Computed values

compound & symmetry & case & functional & volume [Å3/atom] & expt. \\
\hline
zincblende InP & - & +1.5% biaxial strain in the (111) plane & DFT-PBEsol & 26 & unstrained InP (F-43m): volume = 25.41 Å³/atom (diffraction) \\
3C-Ag & - & +0.75% biaxial strain in the (001) plane & SevenNet-l3i5 (machine-learned potential) & 18 & unstrained Ag (Fm-3m): volume = 17.05 Å³/atom (293 K, diffraction) \\
rocksalt KI & - & - & PBE+D3(BJ) & 43 & volume = 43.78 Å³/atom (diffraction) \\
PdPt$_3$ & Pm$\bar{3}$m & - & SevenNet-l3i5 (machine-learned potential) & 16 & - \\
nickeline (NiAs) & - & +1% biaxial strain in the (11-20) plane & DFT (LDA) & 14 & unstrained NiAs (P63/mmc): volume = 14.07 Å³/atom (diffraction) \\
half-Heusler ScNiSb & - & - & DFT (r2SCAN) & 19 & - \\
ZnSe & Fm-3m & - & DFT (r2SCAN) & 19 & ZnSe (F-43m): volume = 22.55 Å³/atom (diffraction) \\
zircon-type LuVO$_4$ & I4$_1$/amd & at 3 GPa & DFT (LDA) & 12 & LuVO4 (I41/amd) at ambient pressure: volume = 12.80 Å³/atom (298 K, diffraction) \\